Computed values

LaYGa2O6 in P4/mmm by r²SCAN -> average volume per atom 11.3 Å^3/atom
chalcopyrite magnesium silicon nitride in I-42d by PBEsol -> calculated VBM–CBM gap 3.36 eV [measured: MgSiN2 (wurtzite-type superstructure, orthorhombic, Pna21): band gap = 5.6 eV (powder, X-ray absorption and emission spectroscopy)]
YBiIn2O6 in P-3m1, ε_biax = +4.5% in the (0001) plane, all other strains zero by PBEsol -> calculated VBM–CBM gap 1.41 eV
ordered NiGe0.25Si0.75 in Pm, ε_biax = -1.2% in the (010) plane by PBE -> longest center-to-vertex distance in the Ni coordination polyhedron 2.777 Å, strain perpendicular to the (010) plane 1.442 %